Calculated properties

TiMoS5 (Pmn21) was studied in r²SCAN, where its density of states within about 0.4 eV of the Fermi energy equals 0.384 states/eV per atom.
B-Ta$_{2}$O$_{5}$ (No. 15) was studied in GGA-PBE, where its avg. NN distance at the Ta site (6 neighbors) equals 2.018 Å.
Mg$_{2}$PBr (No. 156) was studied in GGA-PBE, where its lattice parameter a equals 3.986 Å, its lattice parameter c equals 6.798 Å, its crystallographic density D$_{x}$ equals 2.831 g/cm³ and its ⟨d$_{NN}$⟩ equals 2.585 Å.
Tl (P63/mmc) (-1% biaxial strain in the (0001) plane) was studied in PET-OMAD-S (machine-learned potential), where its volume per atom equals 28.3 Å³ per atom. When unstrained Tl (P63/mmc) is measured, the volume is 28.57 Å³/atom (297 K, diffraction).
ordered Si$_{0.5}$Ge$_{0.5}$ (No. 15) was studied in GFN1-xTB (tight binding), where its volume per atom equals 23.1 Å³ per atom.
Within r²SCAN, ordered Sn$_{0.5}$Ge$_{0.5}$O$_{2}$ (No. 119) (+2.4% uniaxial strain along [001]) (remark: without LO-TO splitting) is found to have a maximum zone-center phonon frequency (no LO-TO splitting) of 824 cm^-1.
PbSnSeTe (P4/mmm) was studied in GGA-PBE, where its volume per atom equals 31.6 Å³ per atom.
Na3HI2 (P4/mmm) was studied in LDA, where its harmonic average of the effective mass of holes over crystal directions equals 1.265 m_e.
Within LDA, BaPbZr$_{2}$O$_{6}$ (No. 25) (+3% biaxial strain in the (001) plane) is found to have a volume per atom of 14.8 Å³ per atom.
A sheet of ordered InTe$_{0.5}$Se$_{0.5}$ was studied in GGA-PBEsol (remark: doubtful), where its ionization potential equals 5.32 eV.
Within PBE+D3, ordered Zn$_{0.25}$Cd$_{0.75}$S (No. 215) is found to have a volume per atom of 23.7 Å³ per atom.
Within GGA-PBEsol, ordered NaTa$_{0.5}$Nb$_{0.5}$O$_{3}$ (No. 83) is found to have a calculated VBM–CBM gap of 1.92 eV.
TiCoBi (F-43m) was studied in GGA-PBEsol, where its lowest optical-branch frequency at the BZ center (negative for an imaginary mode) equals 206.9 cm^-1, its ⟨ε$_{∞}$⟩ equals 22.16, its isotropically averaged refractive index n(λ → ∞) equals 4.708 and its birefringence (n$_{e}$ − n$_{o}$) equals 0.000.
PtPdNi2Si4 (Pm) was studied in PET-OMat-S (machine-learned potential), where its volume per atom equals 13.6 Å³ per atom.
Within GFN1-xTB (tight binding), HfSi$_{5}$N$_{8}$ (No. 6) is found to have a harmonic average of the effective mass of holes over crystal directions of 2.494 m_e.
In3GaSb4 (R3m) (+2.25% uniaxial strain along [0001]) was studied in GGA-PBE, where its mean transverse normal strain equals -0.478 %.